Within MACE-MPA-0+D3(BJ) (machine-learned potential), Pb2Zn3Se3Te2 (R3m) (on the lattice of Cd2Zn3Se3Te2) is found to have a lowest zone-centre optic mode frequency (negative when imaginary) of -35.20 cm⁻¹.
Within r2SCAN+D3(BJ)-ATM, Al2 Cu1 Ti1 (Fm-3m, No. 225) is found to have a DOS near E<sub>F</sub> (about ±0.2 eV) of 0.755 states/eV per atom and an average Fermi velocity of 3.074 10⁵ m/s.
F1 Ga1 Mo1 O4 (P4/nmm, No. 129) (12 GPa) was studied in SevenNet-0 (machine-learned potential) (remark: without LO-TO splitting), where its highest optical phonon frequency at Γ equals 995 cm⁻¹.
MoP<sub>2</sub> (molybdenum diphosphide) (P-6m2, No. 187) was studied in r2SCAN meta-GGA, where its lattice parameter a equals 3.349 Å, its cell length c equals 5.069 Å, its ρ equals 5.325 g/cc, its avg. NN distance r<sub>NN</sub> equals 2.254 Å and its average nearest-neighbor distance around P (CN = 4) equals 2.355 Å.
Co1 Cu3 Ti4 (P4mm, No. 99) was studied in MACE-MPA-0 (machine-learned potential), where its elastic tensor component C<sub>44</sub> equals 82.91 GPa, its Hill-averaged Poisson ratio equals 0.330, its v<sub>L</sub> (polycrystal) equals 5.931 km/s, its shear sound speed (polycrystalline) equals 2.990 km/s and its Debye temperature from elastic constants equals 412.5 K.
Hg1 Na2 S3 Se1 Si1 (Cm, No. 8) was studied in SevenNet-0 (machine-learned potential) (remark: without LO-TO splitting), where its highest optical phonon frequency at Γ equals 510 cm⁻¹.
Ca1 O6 Pb2 Pt1 (Cmmm, No. 65) (uniaxial [100] strain of +4.5%) was studied in DFT-LDA, where its strain-induced change in total energy equals 13.80 meV/atom and its applied uniaxial stress (σ > 0 for tension) equals 7.075 GPa.
Within HSE06 hybrid DFT, Ca2 Se1 Sn1 Te2 (C2/m, No. 12) is found to have an average nearest-neighbor distance around Te (CN = 6) of 3.166 Å and an average nearest-neighbor distance around Se (CN = 6) of 3.078 Å.
Within r2SCAN meta-GGA, Mg5 S2 Te4 Zn1 (P3m1, No. 156) is found to have a cell volume per atom of 29.0 Å^3/atom.
Within DFT-LDA, MoRu7 (Fmm2) is found to have a DOS near E<sub>F</sub> (about ±0.2 eV) of 0.776 states/eV per atom.
C1 Ga1 La1 Ti2 (P4/mmm, No. 123) was studied in HSE06 hybrid DFT, where its net spin moment equals 0.45 μ_B/atom.
Within HSE06 hybrid DFT, Al1 Si3 Sr2 (P-6m2, No. 187) is found to have a formation energy per atom of -0.35 eV per atom.
Mg1 Sc1 Y2 (P4mm, No. 99) was studied in r2SCAN meta-GGA, where its ρ equals 3.597 g/cc, its avg. NN distance r<sub>NN</sub> equals 3.231 Å, its lattice parameter a equals 3.614 Å, its cell length c equals 8.733 Å and its average of the 12 shortest interatomic distances from the Mg site equals 3.340 Å.
Cd3 Mg2 S4 Te1 (R3m, No. 160) was studied in TM (remark: doubtful: it includes the strain energy of another functional's geometry), where its formation energy per atom equals -0.81 eV per atom.
Within r2SCAN meta-GGA, B2 In1 Lu1 O6 (R-3, No. 148) (remark: without LO-TO splitting) is found to have a highest optical phonon frequency at Γ of 1227 cm⁻¹.
CaSbAsO6 (P312) was studied in r2SCAN meta-GGA (remark: without LO-TO splitting), where its highest optical phonon frequency at Γ equals 709 cm⁻¹.
Experiment gives LaOBr (P4/nmm) at ambient pressure a volume of 21.31 Å³/atom (diffraction). LaOBr (lanthanum oxide bromide) (P4/nmm, No. 129) (0.5 GPa) was studied in optB88-vdW, where its cell volume per atom equals 21.5 Å^3/atom.
Within PBE0, YCrF6 (R-3) (-1.5% biaxial strain in the (0001) plane) is found to have a largest on-site spin moment of 2.576 Bohr magnetons, a strain-induced change in total energy of 0.839 meV/atom and a direction-averaged in-plane stress σ<sub>ip</sub> (positive for tension) of -0.376 GPa.
Within PET-MAD-S 1.6 (machine-learned potential), Ag1 F8 La1 Sr2 (I4/mmm, No. 139) is found to have a compression modulus of 72 GPa.
Within DFT (PBEsol), RuCo5 (P-62m) is found to have a DOS near E<sub>F</sub> (about ±0.2 eV) of 1.471 states/eV per atom, a spin polarization around the Fermi energy of 13.65 % and a largest on-site spin moment of 1.339 Bohr magnetons.
Within DFT-LDA, Br3 Cl1 Hg1 Na2 (Cm, No. 8) is found to have a CBM effective mass of 0.28 m_e.
Al2 In1 N3 (P3m1, No. 156) (under uniaxial strain of +3% in the [0001] direction, other dimensions fixed) was studied in HSE06 hybrid DFT, where its calculated E<sub>g</sub> (direct) equals 2.006 eV.
Within r2SCAN+rVV10, TiAu5 (Cmmm) is found to have a net spin moment of 0.16 μ_B/atom.
Pd2 V1 W1 (Cmmm, No. 65) was studied in HISS+SOC, where its DOS near E<sub>F</sub> (about ±0.2 eV) equals 0.384 states/eV per atom and its average Fermi velocity equals 5.208 10⁵ m/s.
Within SevenNet-0 (machine-learned potential), SrGaB2S6 (R-3) is found to have a compression modulus of 46 GPa.
Within HSE06 hybrid DFT, Ag2 Cd1 Ge1 Se1 Te3 (Cm, No. 8) is found to have a calculated band gap E<sub>g</sub> of 0.56 eV.
Within B1WC, Ag2HgGeTe4 (I-4) (+1.5% biaxial strain in the (001) plane, other dimensions held) (remark: doubtful: the gap is so narrow that the bands may be crossed or inverted) is found to have a calculated E<sub>g</sub> (direct) of 0.133 eV.
Pt1 S2 Se4 V2 (P3m1, No. 156) was studied in HSE06 hybrid DFT, where its net spin moment equals 0.24 μ_B/atom.
Au1 Ti1 V2 (F-43m, No. 216) (constrained to the TiV<sub>2</sub>Ir lattice) was studied in vdW-DF-C09, where its DOS near E<sub>F</sub> (about ±0.2 eV) equals 1.160 states/eV per atom and its average Fermi velocity equals 2.379 10⁵ m/s.
C2 Mo1 Si2 Ta3 (P3m1, No. 156) was studied in MACE-MPA-0 (machine-learned potential), where its lowest zone-centre optic mode frequency (negative when imaginary) equals 71.20 cm⁻¹.
Within HSE06 hybrid DFT, Fr2YInI6 (Fm-3m) is found to have a calculated E<sub>g</sub> (direct) of 3.282 eV.
Within SevenNet-0 (machine-learned potential), C2 N1 O3 Y6 (C2/m, No. 12) is found to have a shear sound speed (polycrystalline) of 3.253 km/s and a Debye temperature from elastic constants of 438.0 K.